Calculated properties

[PET-OMAD-S (machine-learned potential)] Zr6CuAs2 in P-62m: C44 = 68.16 GPa, Poisson's ratio (Voigt–Reuss–Hill average) = 0.289, polycrystalline P-wave velocity = 5.117 km/s, polycrystalline shear wave velocity = 2.788 km/s, Debye temperature (elastic) = 346.4 K
[PET-MAD-S 1.6 (machine-learned potential)] RaPo3 in P4/mbm: C44 = 16.30 GPa, Poisson's ratio (Voigt–Reuss–Hill average) = 0.277, polycrystalline P-wave velocity = 2.389 km/s, polycrystalline shear wave velocity = 1.326 km/s, Debye temperature (elastic) = 127.3 K
[PET-OMat-S (machine-learned potential)] TiNiGe in P-62m, #189: C44 = 96.99 GPa, Poisson's ratio (Voigt–Reuss–Hill average) = 0.300
[PET-OMat-S (machine-learned potential)] MoRu2Co in P-6m2, #187: C44 = 109.0 GPa, Poisson's ratio (Voigt–Reuss–Hill average) = 0.290, polycrystalline P-wave velocity = 5.862 km/s, polycrystalline shear wave velocity = 3.187 km/s, Debye temperature (elastic) = 443.5 K
[PET-OMat-S (machine-learned potential)] ZrNiSi in P4/nmm, #129: C44 = 95.44 GPa, Poisson's ratio (Voigt–Reuss–Hill average) = 0.269, polycrystalline P-wave velocity = 6.385 km/s, polycrystalline shear wave velocity = 3.588 km/s, Debye temperature (elastic) = 479.2 K
[DFT-PBEsol] ScHfZn2 in Fm-3m: C44 = 81.43 GPa, Poisson's ratio (Voigt–Reuss–Hill average) = 0.296, polycrystalline P-wave velocity = 4.497 km/s, polycrystalline shear wave velocity = 2.419 km/s, Debye temperature (elastic) = 309.3 K
[EAM (force field)] Pt2AuCu in P63/mmc, #194: C44 = 37.85 GPa, Poisson's ratio (Voigt–Reuss–Hill average) = 0.393, polycrystalline P-wave velocity = 3.849 km/s, polycrystalline shear wave velocity = 1.617 km/s, Debye temperature (elastic) = 223.0 K
[SevenNet-0 (machine-learned potential)] Hf3Zr2C2N3 in I4mm, #107: C44 = 94.51 GPa, Poisson's ratio (Voigt–Reuss–Hill average) = 0.289, polycrystalline P-wave velocity = 6.157 km/s, polycrystalline shear wave velocity = 3.353 km/s, Debye temperature (elastic) = 482.6 K
[DFT-r2SCAN] wurtzite InAs in P63mc, #186: C44 = 23.00 GPa, Poisson's ratio (Voigt–Reuss–Hill average) = 0.289, polycrystalline P-wave velocity = 4.145 km/s, polycrystalline shear wave velocity = 2.258 km/s, Debye temperature (elastic) = 245.5 K [experiment: InAs (F-43m): Poisson's ratio = 0.282 (isotropic average of measured elastic constants), longitudinal speed of sound = 4.28 km/s, transverse speed of sound = 2.35 km/s; InAs (sphalerite, F-43m): Debye temperature = 262 K (0 K)]
[DFT-PBEsol] MgHgS2 in R-3m, #166: C44 = -0.53 GPa
[SevenNet-l3i5 (machine-learned potential)] Ti2CoPd in Cmmm, #65: C44 = 42.01 GPa, Poisson's ratio (Voigt–Reuss–Hill average) = 0.392, polycrystalline P-wave velocity = 4.913 km/s, polycrystalline shear wave velocity = 2.069 km/s, Debye temperature (elastic) = 285.1 K
[PET-MAD-S 1.6 (machine-learned potential)] Pd7SnGe2 in I4/mmm, #139: C44 = 55.72 GPa, Poisson's ratio (Voigt–Reuss–Hill average) = 0.339, polycrystalline P-wave velocity = 4.499 km/s, polycrystalline shear wave velocity = 2.218 km/s, Debye temperature (elastic) = 293.2 K
[PET-OMAD-S (machine-learned potential)] Mg4Rh5Zn in P4/mmm: C44 = 85.94 GPa, Poisson's ratio (Voigt–Reuss–Hill average) = 0.283, polycrystalline P-wave velocity = 5.285 km/s, polycrystalline shear wave velocity = 2.907 km/s, Debye temperature (elastic) = 397.3 K
[PET-OMAD-S (machine-learned potential)] Pd2Ag7 in P-62m, #189: C44 = 17.44 GPa, Poisson's ratio (Voigt–Reuss–Hill average) = 0.383, polycrystalline P-wave velocity = 3.918 km/s, polycrystalline shear wave velocity = 1.706 km/s, Debye temperature (elastic) = 226.3 K
[MACE-MPA-0 (machine-learned potential)] CdSnO3 in R3c, #161: C44 = 66.45 GPa, highest Γ-point phonon frequency of the simulation cell = 665.0 cm^-1, Poisson's ratio (Voigt–Reuss–Hill average) = 0.302, polycrystalline P-wave velocity = 5.722 km/s, polycrystalline shear wave velocity = 3.045 km/s, Debye temperature (elastic) = 432.6 K [experiment: CdSnO3 (perovskite structure, Pnma): longitudinal speed of sound = 6.33 km/s (polycrystal), transverse speed of sound = 3.38 km/s (polycrystal)]
[PET-OMat-S (machine-learned potential)] CrMn2Ni5 in I4/mmm: C44 = 124.3 GPa, highest Γ-point phonon frequency of the simulation cell = 287.3 cm^-1, Poisson's ratio (Voigt–Reuss–Hill average) = 0.289, polycrystalline P-wave velocity = 5.981 km/s, polycrystalline shear wave velocity = 3.258 km/s, Debye temperature (elastic) = 479.1 K